Simulation summary

Compound & Space group & Case & Functional & Remark & Result & experiment \\
\hline
ReSSe & P-3m1 & - & PBE+D3(BJ) & doubtful & lattice constant c 12.54 Å & - \\
LuScSi2O7 & No. 5 & -3% equibiaxial strain in (001) & GGA-PBEsol & - & volume 11.5 Å³/atom & - \\
WVSe2Te2 & No. 187 & ferromagnetic & rev-vdW-DF2 & - & net magnetic moment 0.12 μB/atom & - \\
CdZnAsF & P-6m2 & at 6 GPa & GGA-PBE & - & computed band gap 0.00 eV & - \\
Pb2SSe & No. 38 & - & r2SCAN+rVV10 & - & computed band gap 1.16 eV & PbS0.5Se0.5 (alloy, Fm-3m): band gap 0.33 eV (300 K) \\
Sr3Fe2O5Br2 & I4/mmm & +1.5% uniaxial strain along [001] & PBE+D3(BJ) & - & net magnetic moment 0.65 μB/atom & - \\
rutile manganese(II) fluoride & - & - & SevenNet-l3i5 (machine-learned potential) & - & shear modulus (Hill average) 24.98 GPa; Young's modulus (Hill average) 67.72 GPa; Poisson's ratio (Hill average) 0.355; longitudinal speed of sound in a polycrystal 5.461 km/s; transverse speed of sound in a polycrystal 2.588 km/s; elastic Debye temperature 361.5 K & shear modulus 30.8 GPa (rutile, 298 K, Hill average from single-crystal elastic constants, ultrasonic pulse), Poisson's ratio 0.346 (rutile, 298 K, Hill average from single-crystal elastic constants, ultrasonic pulse), longitudinal speed of sound 5.742 km/s (rutile, 293 K, Hill average of single-crystal constants, pulse ultrasonic), transverse speed of sound 2.841 km/s (rutile, 300 K, Hill average of single-crystal constants, pulse ultrasonic), Debye temperature 402.7 K (rutile, 300 K, from elastic constants, Hill average of single-crystal constants, pulse ultrasonic) \\
PtBi & P63/mmc & on the lattice of MnBi & LDA (VWN) & - & computed band gap 0.00 eV & unstrained PtBi (B8_1, P63/mmc): band gap 0 eV (a metal, no gap) \\
NbWS4 & P-6m2 & +4.5% biaxial strain in the (0001) plane & GGA-PBE & - & computed band gap 0.00 eV & - \\
PdCo11 & No. 25 & at 10 GPa & LDA & - & density of states within about 0.4 eV of the Fermi level 1.128 states/eV per atom; spin polarisation near the Fermi level -21.09 %; largest spin moment on one atom 1.586 μB & - \\
HfTi3O8 & No. 71 & +2% strain applied along the [010] axis & GFN1-xTB (tight binding) & - & volume 9.9 Å³/atom & - \\
TaMoS2Se2 & No. 156 & - & WC & - & computed band gap 0.00 eV & - \\
lithium tantalate & No. 14 & - & vdW-DF & - & computed smallest direct gap 4.036 eV & LiTaO3 (R3c): smallest direct gap 4.9 eV (298 K) \\
Pb2FeNbO6 & No. 123 & +0.8% strain applied along the [001] axis & GGA-PBEsol & - & mean transverse strain -0.173 % & - \\
t-hafnia & - & - & PBE+D3(BJ) & - & volume 11.2 Å³/atom & HfO2 (P21/c): volume 11.53 Å³/atom (diffraction) \\
Hg3S2Se & No. 156 & - & GGA-PBEsol & - & density 7.733 g/cm³; mean distance to the nearest neighbour 2.566 Å; lattice constant a 4.221 Å; lattice constant c 20.74 Å; mean distance from the Hg site to its 4 nearest neighbours 2.588 Å & - \\